DFT results

compound; space group; system; functional; calculated largest gap near EF [eV]; calculated E_LUMO − E_HOMO [eV]; experimental value
monoclinic ZrO2; P21/c; Na substituting for Zr, 1 in 8; DFT (PBEsol); 3.463; 0.054; undoped ZrO2 (P21/c): band gap = 5.3 eV